{"formula": "CdZn3S4", "sg": "P3m1", "case": "(0001)-plane biaxial strain: +2%", "experiment": "Cd0.25Zn0.75S (alloy, P63mc): band gap 3.2 eV (film, optical absorption)", "xc": "HSE06", "calculated direct band gap [eV]": 2.832}
{"formula": "WZ InP", "experiment": "InP (F-43m): density 4.79 g/cm³ (300 K); InP (P63mc): a = 4.142, c = 6.801 Å (nanostructure, X-ray diffraction)", "xc": "PBE", "cell length a [angstrom]": 4.208, "c lattice constant [angstrom]": 6.903, "ρ_calc [g cm⁻³]": 4.573, "average nearest-neighbour interatomic distance [angstrom]": 2.579}
{"formula": "Cd2SSe", "sg": "P-4m2", "case": "ordered, space group P-4m2, 33% unlike pairs", "xc": "HSE06", "remark": "doubtful: it includes the strain energy of another functional's geometry", "total-energy difference E − E(ordered I212121) [meV/atom]": 0.831}
{"formula": "RbZnF3", "sg": "Pm-3m", "xc": "HSE06", "calculated energy band gap [eV]": 6.47}
{"formula": "Sc2AgCuCl8", "sg": "P-4", "xc": "SevenNet-l3i5 (machine-learned potential)", "GH [GPa]": 1.81, "Hill Young's modulus EH [GPa]": 4.81, "elastic tensor component C11 [GPa]": 6.32, "elastic tensor component C12 [GPa]": 2.22, "elastic tensor component C13 [GPa]": 5.42, "elastic tensor component C33 [GPa]": 10.96}
{"formula": "InGaO3", "sg": "R-3", "case": "(0001)-plane biaxial strain: +1.2%", "experiment": "unstrained InGaO3 (P63/mmc): volume 11.42 Å³/atom (diffraction)", "xc": "PET-OMAD-S+D3(BJ) (machine-learned potential)", "mean atomic volume [Å³/atom]": 11.2}
{"formula": "W4S5Se3", "sg": "P3m1", "xc": "MACE-MPA-0+D3(BJ) (machine-learned potential)", "mean atomic volume [Å³/atom]": 18.7}
{"formula": "Ba3Ti2ZrO9", "sg": "Cmmm", "case": "-0.8% biaxial strain in the (001) plane", "xc": "r²SCAN", "average electron effective mass [m₀]": 0.69}
{"formula": "YInSe2Cl2", "case": "nanosheet, constrained to the YInTe2Cl2 lattice", "xc": "PBEsol", "remark": "doubtful", "EA [eV]": 4.36}
{"formula": "Ta5Al2C3", "sg": "R-3m", "case": "+1% biaxial strain in the (0001) plane", "xc": "PBE", "lattice strain perpendicular to the (0001) planes [%]": -0.763}
{"formula": "hexagonal Mg2Ni", "sg": "P6222", "case": "-0.5% biaxial strain in the (11-20) plane", "xc": "r²SCAN", "N(E) within ~0.4 eV of EF [states/eV per atom]": 0.463}
{"formula": "InGa3O6", "sg": "Cm", "xc": "MACE-MPA-0+D3(BJ) (machine-learned potential)", "mean atomic volume [Å³/atom]": 11.6}
{"formula": "clinopyroxene MgGeO3", "sg": "C2/c", "experiment": "volume 10.88 Å³/atom (293 K, diffraction)", "xc": "PBEsol", "mean atomic volume [Å³/atom]": 10.9}
{"formula": "SbTaN2O", "sg": "Fmmm", "xc": "optB88-vdW", "directional harmonic mean hole mass ⟨1/mh*⟩⁻¹ [m₀]": 0.135}
{"formula": "ScCu2", "sg": "I4/mmm", "xc": "WC", "N(E) within ~0.2 eV of EF [states/eV per atom]": 0.383, "mean Fermi speed [10⁵ m/s]": 5.035}
{"formula": "BN", "sg": "F-43m", "experiment": "band gap 6.4 eV (cubic)", "xc": "r²SCAN", "calculated energy band gap [eV]": 5.00}
{"formula": "Ru4Ge3Si", "sg": "R3", "xc": "PET-MAD-S 1.6+D3(BJ) (machine-learned potential)", "elastic tensor component C44 [GPa]": 59.55}
{"formula": "tetragonal ZrAl3", "xc": "WC", "N(E) within ~0.2 eV of EF [states/eV per atom]": 0.273}
{"formula": "WMoB4", "sg": "P-3m1", "case": "(0001)-plane biaxial strain: -1.2%", "xc": "PBEsol", "calculated energy band gap [eV]": 0.00}
{"formula": "wurtzite BeTe", "sg": "P63mc", "experiment": "BeTe (zinc blende, F-43m): band gap 2.8 eV (300 K, indirect, optical reflection)", "xc": "GW (G0W0@PBEsol)", "calculated energy band gap [eV]": 2.96}
{"formula": "Fe7Co", "sg": "Im-3m", "case": "(001)-plane biaxial strain: +2.4%", "xc": "PET-OMat-S (machine-learned potential)", "mean atomic volume [Å³/atom]": 11.8}
{"formula": "Y6ScAlN8", "sg": "C2/m", "xc": "B3LYP+D3(BJ)", "calculated direct band gap [eV]": 1.919}
{"formula": "Sc4InBN6", "sg": "P3m1", "xc": "LDA", "calculated direct band gap [eV]": 1.055}
{"formula": "δ-HfN", "case": "(111)-plane biaxial strain: +1.2%", "experiment": "unstrained HfN (Fm-3m): a = 4.52 Å (experimental value quoted from Structure Reports); unstrained HfN (fcc, Fm-3m): density 13.84 g/cm³ (theoretical density)", "xc": "PBEsol", "cell length a [angstrom]": 4.526, "ρ_calc [g cm⁻³]": 13.79, "average nearest-neighbour interatomic distance [angstrom]": 2.263, "shortest N–neighbor distance in the first coordination shell [angstrom]": 2.263, "largest N–ligand distance in the first coordination shell [angstrom]": 2.263, "lattice strain perpendicular to the (111) planes [%]": -1.137}
{"formula": "ZrPtS2Se2", "case": "nanosheet, biaxially strained in plane by +0.8%", "xc": "PBE", "remark": "doubtful: the k-points may have missed a band edge, or a crossing of bands", "average electron effective mass [m₀]": 0.43}
{"formula": "PtInSn", "sg": "F-43m", "xc": "PBEsol", "N(E) within ~0.2 eV of EF [states/eV per atom]": 0.314, "mean Fermi speed [10⁵ m/s]": 10.54, "GH [GPa]": 33.26, "Hill Young's modulus EH [GPa]": 90.38, "elastic tensor component C11 [GPa]": 150.9, "elastic tensor component C12 [GPa]": 84.41}
{"formula": "W5Co", "sg": "Cmmm", "case": "under an applied pressure of 5 GPa", "xc": "WC", "magnetic moment per atom [μ_B/atom]": 0.26}
{"formula": "ZrS2", "sg": "I-42d", "xc": "AM05", "average electron effective mass [m₀]": 0.93}
{"formula": "Mg3Zn5O8", "sg": "Cm", "case": "(100)-plane biaxial strain: -2.25%, cell clamped out of plane", "xc": "LDA", "calculated direct band gap [eV]": 1.469}
{"formula": "Ca2SSe", "sg": "P-6m2", "xc": "TASK", "calculated energy band gap [eV]": 4.10}
{"formula": "W2MoO9", "sg": "P4/mmm", "xc": "PBE", "cell length a [angstrom]": 3.823, "c lattice constant [angstrom]": 11.47, "ρ_calc [g cm⁻³]": 6.019, "average nearest-neighbour interatomic distance [angstrom]": 1.911}
{"formula": "cubic perovskite SrNbO3", "sg": "Pm-3m", "case": "uniaxial strain ∥ [110]: -1%", "xc": "r²SCAN", "remark": "doubtful", "N(E) within ~0.2 eV of EF [states/eV per atom]": 0.242}